Simulation summary

SiGe (Pmma), (001) biaxial strain, ε = +1% | PBEsol | atomic volume 21.7 Å3/atom
TiTaS4 (titanium tantalum sulfide) (P-6m2) | PBE+rVV10L | electronic density of states near the Fermi level (within about 0.2 eV) 0.535 states/eV per atom
Pt3NiGe2Si2 (Pm), (100) in-plane biaxial strain of +3%, no out-of-plane cell relaxation | PBEsol | mean nearest-neighbor separation 2.433 angstrom | minimum first-shell distance around Si 2.371 angstrom | d_max from Si to its first coordination shell 2.911 angstrom
HfTa3C4 (hafnium tantalum carbide) (Pm-3m) | PBEsol | formation energy per atom -0.78 eV per atom
MgTe (Fm-3m), started as rocksalt | PBE+D3(BJ) | formation energy per atom -0.84 eV per atom; vs experiment: MgTe (P63mc): formation enthalpy = -208 kJ/mol (powder, tabulated experimental enthalpy)
HgZnSeTe (P3m1) | mBJ | hole eff. mass (directional harmonic avg.) 0.232 mₑ
graphite (C) (P63/mmc), strained +2.25% in shear between [1-100] and [11-20] | r²SCAN+rVV10 | E_strained − E_unstrained 6.316 meV/atom | shear stress τ 10.29 GPa
Zr2Se3Te (Cm), (100) biaxial strain, ε = -1% | PBE+D3(BJ) (remark: doubtful) | electronic density of states near the Fermi level (within about 0.2 eV) 0.175 states/eV per atom